Calculations on Th3O4S2 [P4/nmm] with r2SCAN+rVV10 yield an atomic volume of 17 Å3/atom. Measurements on AlF3 (R-3c) find a bulk modulus of 53.06 GPa (powder, 295 K, diamond-anvil X-ray diffraction). With r2SCAN+rVV10, we obtain for cubic aluminum fluoride a B0 of 139 GPa. With DFT-HSE06, we obtain for CsCN (cesium cyanide) [R3m] a computed energy band gap of 6.2 eV. Calculations on Ba2IrNbO6 [Fm-3m] with DFT-r2SCAN yield an energy release (−ΔE) on reactive uptake of CO2 of 2.00 eV per molecule and a CO2 mass uptake (step 1) of 5.0 %. With DFT-r2SCAN, we obtain for CsMnFeN2 [I-4m2] a D_calc of 5.52 g cm⁻³ and a cohesive energy per atom of 3.97 eV per atom. Experimentally, Li2ReO3 (R3c) has a volume of 8.79 Å³/atom (diffraction). With DFT-r2SCAN, we obtain for Li2ReO3 [C2/c] an atomic volume of 8 Å3/atom. Calculations on Ca2Mn5Ge3 [I4/mmm] with DFT-r2SCAN (remark: the magnetic order is undecided) yield a highest magnetic moment on any atom of 3.58 μB, a volume magnetization μ0M of 0.17 T, an abs((N_↑ − N_↓)/(N_↑ + N_↓)) at EF of 6 % and an energy change from FM to the most stable non-FM ordering of -129 meV per magnetic atom. With DFT-HSE06, we obtain for Cu3VTe2Se2 [Cmm2] a computed energy band gap of 1.2 eV. Experiment gives Sb2Se3 (phase not stated) a band gap of 1.18 eV (direct). Calculations on Sb2Se3 (antimony selenide) [P-3m1] with r2SCANh yield a computed energy band gap of 0.8 eV. Calculations on Ag2ReI6 [P-62m] with r2SCAN+rVV10 yield a computed energy band gap of 0.4 eV. With DFT-r2SCAN, we obtain for YPt2Si [Cmcm] an E_f of -1.2 eV per atom. With DFT-r2SCAN, we obtain for RbMnCrS2 [Cccm] a computed energy band gap of 1.1 eV. With DFT-HSE06, we obtain for Ba5Lu2Hf5O18 [P3] an E_f of -3.4 eV per atom. With DFT-r2SCAN, we obtain for K3Al2F9 [R3m] a D_calc of 2.86 g cm⁻³, an energy relative to the most stable decomposition products of 22 meV/atom and a cohesive energy per atom of 4.82 eV per atom. With DFT-r2SCAN, we obtain for Pm4Bi2O9 [C2/m] (remark: 4f moments left out) a net magnetic moment μ of 0.0 μ_B/atom. Calculations on Ca5SiSb2 [R-3m] with DFT-r2SCAN yield a D_calc of 2.99 g cm⁻³, an energy relative to the most stable decomposition products of 54 meV/atom and a cohesive energy per atom of 3.47 eV per atom. With r2SCAN+rVV10, we obtain for K3LaBi2 [P2_1/m] a D_calc of 4.76 g cm⁻³ and a cohesive energy per atom of 2.67 eV per atom. Calculations on Th4Si3Cl2 [P-3m1] with r2SCAN+rVV10 yield an ionisation energy of a free-standing layer of 3.53 eV, a vacuum level offset ΔE_vac between the two sides of an isolated layer of 0.00 eV, a computed band gap shift of the free-standing single layer relative to the bulk of 0.00 eV and a net sheet magnetisation of a free-standing layer of 0 μB per nm². Calculations on LuPt2In [C2/m] with DFT-r2SCAN yield an atomic volume of 19 Å3/atom. Calculations on Si4HBr [P2/m] with r2SCAN+D4 yield an area-normalized exfoliation energy of 8.8 meV/Å². Calculations on KMnFeAs2 [Cccm] with DFT-r2SCAN yield a highest magnetic moment on any atom of 3.85 μB and a volume magnetization μ0M of 0.00 T. With G0W0 with the Bethe-Salpeter equation (from r2SCAN), we obtain for AlSeCl [Pnma] (remark: estimated for the indirect exciton, with the direct one at 5.33 eV) a computed optical energy gap from BSE on top of G0W0 of 5.21 eV. With G₀W₀@r2SCAN, before the exciton, we obtain for vacancy-ordered double perovskite cesium zirconium chloride a computed Eg (G0W0, no excitonic correction) of 6.50 eV. Calculations on SrCuP [P6_3/mmc] with DFT-PBEsol yield a net magnetic moment μ of 0.0 μ_B/atom.